{"compound": "Ga1 In1 N2", "space_group": "P3m1, No. 156", "method": "r2SCAN meta-GGA", "remark": "without LO-TO splitting", "highest phonon wavenumber at q = 0 (without LO–TO splitting) [cm⁻¹]": 661}
{"compound": "Ge2 Mg1 Sb4 Sn1", "space_group": "Cm, No. 8", "system": "uniaxial strain ∥ [010]: +3%", "method": "DFT-LDA", "remark": "doubtful", "strain energy per atom [meV/atom]": 6.738}
{"compound": "Ga4 S1 Se2 Te1", "space_group": "P3m1, No. 156", "method": "PBE+D3(BJ)", "frequency of the lowest Γ-point optical mode (negative values denote imaginary frequencies) [cm⁻¹]": 21.74}
{"compound": "Ge1 Si1", "space_group": "R-3m, No. 166", "system": "uniaxial strain ∥ [11-20]: +2%", "method": "HSE03", "computed direct band gap [eV]": 1.064}
{"compound": "Ni3 Pt1 Si4", "space_group": "Pm, No. 6", "system": "+1% equibiaxial strain in (001)", "method": "PET-MAD-S 1.6 (machine-learned potential)", "volume per atom [A^3/atom]": 12.9}
{"compound": "BaMnSb2", "space_group": "I4/mmm", "system": "at 1 GPa", "method": "DFT (PBEsol)", "lattice constant a [Å]": 4.354, "c [Å]": 23.82, "mass density [g cm⁻³]": 6.411, "average distance from each atom to its closest neighbor [Å]": 2.982, "shortest Sb–neighbor distance in the first coordination shell [Å]": 2.676, "longest Sb–X distance (X = first-shell neighbor) [Å]": 3.079, "experiment": "BaMnSb2 (I4/mmm) at ambient pressure: a = 4.53, c = 24.34 Å (diffraction)"}
{"compound": "zincblende gallium antimonide", "method": "r2SCAN meta-GGA", "Poisson's ratio ν_H in the Hill approximation": 0.247, "empirical Vickers hardness estimate [GPa]": 4.811, "v_L (polycrystal) [km/s]": 4.149, "polycrystalline transverse sound velocity [km/s]": 2.405, "Debye temperature derived from elastic moduli [K]": 259.1, "experiment": "Poisson's ratio = 0.248 (isotropic average of measured elastic constants), Knoop hardness = 4.48 GPa (sphalerite, varies by 0.27 GPa with indenter orientation), longitudinal speed of sound = 4.3 km/s, transverse speed of sound = 2.52 km/s, Debye temperature = 269 K"}
{"compound": "BaAlSi", "space_group": "P-6m2", "system": "-1% biaxial strain in the (0001) plane", "method": "r2SCAN meta-GGA", "lattice constant a [Å]": 4.259, "c [Å]": 5.238, "mass density [g cm⁻³]": 3.883, "average distance from each atom to its closest neighbor [Å]": 2.837, "shortest Al–neighbor distance in the first coordination shell [Å]": 2.459, "longest Al–X distance (X = first-shell neighbor) [Å]": 2.459}
{"compound": "Br1 La1 S4 Sc2", "space_group": "P4/mmm, No. 123", "system": "strained +3% in shear between [001] and [100]", "method": "DFT (PBE)", "effective mass of electrons [m0]": 0.73}
{"compound": "La1 N2 O1 Ta1", "space_group": "Fmmm, No. 69", "method": "optB88-vdW", "computed direct band gap [eV]": 0.787, "experiment": "La1 N2 O1 Ta1 (alloy, Imma): band gap = 2.0 eV (optical measurement)"}
{"compound": "double perovskite Ba2ScNbO6", "method": "BLYP", "volume per atom [A^3/atom]": 14.8}
{"compound": "Ti3C2Si MAX phase", "method": "r2SCAN meta-GGA", "lattice constant a [Å]": 3.071, "c [Å]": 17.69, "mass density [g cm⁻³]": 4.499, "average distance from each atom to its closest neighbor [Å]": 2.208, "experiment": "a = 3.065, c = 17.635 Å (diffraction), density = 4.5 g/cm³ (polycrystal, 298 K)"}
{"compound": "Pb1 Sn2 Y1", "space_group": "P4/mmm, No. 123", "method": "PET-OMat-S (machine-learned potential)", "ΔE_f [eV atom⁻¹]": -0.39}
{"compound": "CrB-type CaSi", "space_group": "Cmcm", "method": "DFT (PBE)", "frequency of the lowest Γ-point optical mode (negative values denote imaginary frequencies) [cm⁻¹]": 144.5}
{"compound": "Al1 Ga2 In1 O6", "space_group": "R3, No. 146", "system": "ε = +3% along [0001], all other strain components zero", "method": "HSE06@PBE", "computed direct band gap [eV]": 4.135}
{"compound": "Ge1 Ni4 Si3", "space_group": "Cmc21, No. 36", "method": "AM05", "ΔE_f [eV atom⁻¹]": -0.55}
{"compound": "Ga1 In1 Se2", "system": "sheet", "method": "r2SCAN meta-GGA", "remark": "doubtful", "hole effective mass m_h* harmonically averaged over directions [m0]": 3.041}
{"compound": "TaNb2N3", "space_group": "P3m1", "method": "DFT (PBEsol)", "lattice constant a [Å]": 3.143, "c [Å]": 18.01, "mass density [g cm⁻³]": 8.811, "average distance from each atom to its closest neighbor [Å]": 1.971}
{"compound": "CaF2-type cobalt disilicide", "system": "(001) in-plane biaxial strain of +3%, no out-of-plane cell relaxation", "method": "DFT (PBEsol)", "average DOS within approximately ±0.2 eV of the Fermi level [states/eV per atom]": 0.372, "average v_F [10⁵ m/s]": 7.002, "strain energy per atom [meV/atom]": 27.11, "mean in-plane stress (negative in compression) [GPa]": 10.91}
{"compound": "inverse spinel ferroferric oxide", "method": "SevenNet-l3i5 (machine-learned potential)", "volume per atom [A^3/atom]": 11.2, "experiment": "volume = 10.57 Å³/atom (diffraction)"}
{"compound": "Cd2 S1 Te1", "space_group": "R-3m, No. 166", "method": "DFT (PBEsol)", "average DOS within approximately ±0.2 eV of the Fermi level [states/eV per atom]": 0.251, "average v_F [10⁵ m/s]": 5.404, "Hill-averaged shear modulus G_H [GPa]": 26.05, "isotropic Young's modulus in the Voigt–Reuss–Hill (VRH) scheme [GPa]": 69.23, "elastic stiffness constant C11 [GPa]": 98.46, "elastic stiffness constant C12 [GPa]": 49.98}
{"compound": "Fe1 Ir1 Ni2", "space_group": "Fm-3m, No. 225", "method": "PW91", "remark": "doubtful", "average DOS within approximately ±0.2 eV of the Fermi level [states/eV per atom]": 1.488, "average v_F [10⁵ m/s]": 2.904}
{"compound": "Hf1 S4 Sn1", "space_group": "Imma, No. 74", "method": "HSE06@PBE", "computed direct band gap [eV]": 1.172}
{"compound": "Na2CuClBr2", "space_group": "P3m1", "method": "DFT (PBE)", "hole effective mass m_h* harmonically averaged over directions [m0]": 2.245}